Calculated properties

compound  symmetry  system  method  volume [Å3/atom]  experiment
AlB2-type yttrium diboride  P6/mmm  uniaxial strain ε = +1% along [11-20]  DFT (PBEsol)  11.9  unstrained YB2 (P6/mmm): volume = 11.98 Å³/atom (diffraction)
Al2Cu  P-3m1  -  SevenNet-0 (machine-learned potential)  14.6  Al2Cu (I4/mcm): volume = 14.96 Å³/atom (diffraction)
zinc-blende ZnS  -  +0.8% (001) biaxial strain  Stillinger-Weber (force field)  19.9  unstrained ZnS (F-43m): volume = 19.09 Å³/atom (diffraction)
A15 niobium-tin  -  +1.5% (001) biaxial strain  PET-OMAD-S (machine-learned potential)  18.5  unstrained Nb3Sn (Pm-3n): volume = 18.64 Å³/atom (diffraction)
2H-silver  -  initial structure: hcp  SCC-DFTB (tight binding)  19.3  volume = 17.81 Å³/atom (diffraction)
In3AlP4  P-4m2  -  DFT (PBEsol)  24.0  -
1T-LiTiSe2  P-3m1  -  LDA+U  17.6  -
hexagonal close-packed titanium  -  -  DFT (r2SCAN)  17.3  volume = 17.66 Å³/atom (diffraction)